Simulation summary

| Formula | Space group | Case | Functional | Remark | Result | observed |
|---|---|---|---|---|---|---|
| La3Y3Bi3Te2Se | Cm, no. 8 | - | r2SCAN meta-GGA | - | density of electronic states g(E) within roughly 0.4 eV on either side of the Fermi level 0.469 states/eV per atom | - |
| Li3Sb | Pm-3n, no. 223 | - | M06-HF | - | computed minimum direct band gap 5.140 eV | Li3Sb (Fm-3m): smallest direct gap = 3.1 eV (film, optical) |
| CoSiN2 | P63/mmc | on the lattice of CoCN2 | HSE06 hybrid DFT | - | computed energy gap 0.0 eV | - |
| AlBP2 | Pmn2_1, no. 31 | - | PET-OMat-S (machine-learned potential) | - | volume per atom 16 Å3/atom | - |
| B2 IrGa | - | - | r2SCAN meta-GGA | - | average linear CTE at 300 K 9.862 ppm/K; Grüneisen parameter at 300 K 2.553 | - |
| CsScS2 | P6_3/mmc, no. 194 | P = 1.5 GPa | r²SCAN+D3(BJ)-ATM | - | lowest ω_opt(Γ) (< 0 if imaginary) 52.79 cm^-1; mean clamped-ion dielectric constant 5.446; directionally averaged long-wavelength refractive index 2.334; extraordinary minus ordinary refractive index -0.188 | - |
| Rb2AsOF5 | I4mm, no. 107 | ε_biax = +1% in the (110) plane | DFT (PBEsol) | - | lowest ω_opt(Γ) (< 0 if imaginary) 38.25 cm^-1; mean clamped-ion dielectric constant 2.116; directionally averaged long-wavelength refractive index 1.455 | - |
| SrMgZnAl2 | I-4m2 | - | v2-sregTM | - | computed energy gap 0.0 eV | - |
| GeBr2 | P2_12_12_1, no. 19 | - | HSE06 hybrid DFT | - | computed energy gap 2.3 eV | - |
| RbKLiRhH6 | P3m1, no. 156 | - | r2SCAN meta-GGA | - | lowest ω_opt(Γ) (< 0 if imaginary) 65.10 cm^-1; mean clamped-ion dielectric constant 2.948; directionally averaged long-wavelength refractive index 1.717 | - |
| LaNiAl4Ge2 | R-3m | - | r²SCAN+rVV10 | - | heat of formation -0.6 eV atom⁻¹ | - |
| AlB2 | P6/mmm, no. 191 | - | vdW-DF3-opt1 | - | computed energy gap 0.0 eV | - |
| WNi2Al | P6_3/mmc, no. 194 | - | DFT (PBEsol) | - | density of electronic states g(E) within roughly 0.2 eV on either side of the Fermi level 0.727 states/eV per atom; Hill-averaged shear modulus G_H 104.1 GPa; polycrystalline Young's modulus (Hill) 271.2 GPa; second-order elastic constant C11 358.4 GPa; second-order elastic constant C12 161.8 GPa; second-order elastic constant C13 143.1 GPa | - |
| Na2CdI4 | Cmmm, no. 65 | - | DFT (PBEsol) | without LO-TO splitting | maximum zone-center phonon frequency (no LO-TO splitting) 169 cm^-1 | - |
| LaY2O4I | P4/mmm, no. 123 | - | HSE06 hybrid DFT | doubtful | hole eff. mass (directional harmonic avg.) 1.420 m₀ | - |
| Ba3Sr3P3I2Cl | Cm, no. 8 | - | PET-OMat-S (machine-learned potential) | - | volume per atom 37 Å3/atom | - |
| FeCo3Pt2 | P2/m, no. 10 | - | r2SCAN meta-GGA | doubtful: the cells may differ in a second way, such as a distortion that only some of them made, so their differences needn't come from the stated change; without LO-TO splitting | maximum zone-center phonon frequency (no LO-TO splitting) 295 cm^-1 | - |
| CaCr2As2 | P-3m1 | - | HSE06 hybrid DFT | not the ground state | second-order elastic constant C13 36.61 GPa; second-order elastic constant C33 97.24 GPa; second-order elastic constant C44 38.50 GPa; maximum site-projected spin moment 3.830 Bohr magnetons; Voigt-Reuss-Hill Poisson ratio ν_VRH 0.276; polycrystalline longitudinal elastic wave velocity v_l 4.863 km s⁻¹ | - |
| full-Heusler TaFe2Al | Fm-3m | +2.4% biaxial strain in the (110) plane | mBEEF | - | energy relative to the unstrained structure 21.11 meV/atom; ⟨σ_∥⟩ (tension positive) 11.04 GPa | - |
| YAuS2 | R-3m | - | G0W0+BSE | - | binding energy of the lowest zero-momentum exciton 0.339 eV; energy of the first bright exciton 3.747 eV; RI at 589 nm (incl. excitons) 2.507 | - |
| BaSnS2 | P2_1/m, no. 11 | - | DFT (PBEsol) | - | heat of formation -1.3 eV atom⁻¹ | - |
| BaSrBiInS5 | Cmc2_1, no. 36 | - | rev-vdW-DF2 | doubtful: it includes the strain energy of another functional's geometry | heat of formation -1.4 eV atom⁻¹ | - |
| Ti6O | P-31m | -1% biaxial strain in the (11-20) plane | r2SCAN meta-GGA | - | strain perpendicular to the (11-20) plane 0.872 % | - |
| ordered Sc0.25In0.25Al0.5N | R3m, no. 160 | - | GAM | - | lowest ω_opt(Γ) (< 0 if imaginary) 105.6 cm^-1 | - |
| Ti2Ag2Cu2InAl | P-4m2 | - | DFT (PBEsol) | - | volume per atom 15 Å3/atom | - |
| MgAgGaTe3 | Cm, no. 8 | - | optPBE-vdW | - | lowest ω_opt(Γ) (< 0 if imaginary) 26.25 cm^-1 | - |
| Ti2VB2 | P4/mbm, no. 127 | - | r²SCAN+SOC | - | density of electronic states g(E) within roughly 0.2 eV on either side of the Fermi level 0.889 states/eV per atom | - |
| rutile ZnF2 | - | - | DFT (PBEsol) | - | computed energy gap 3.4 eV | band gap = 7.0 eV |
| TaNbMn | Ima2 | - | r2SCAN meta-GGA | - | volume per atom 16 Å3/atom | - |
| AgCu | Pm-3m, no. 221 | - | HISS | - | density of electronic states g(E) within roughly 0.2 eV on either side of the Fermi level 0.243 states/eV per atom; avg. Fermi velocity v_F 15.17 10⁵ m/s | - |
| BaLaNO | Cm, no. 8 | - | DFT (PBEsol) | doubtful: it relaxed to a cell whose proportions differ from the given one's by over 8% | mean clamped-ion dielectric constant 6.834; directionally averaged long-wavelength refractive index 2.614 | - |
| ordered Ga0.6In0.4As0.8Sb0.2 | Imm2, no. 44 | - | r2SCAN meta-GGA | - | volume per atom 26 Å3/atom | - |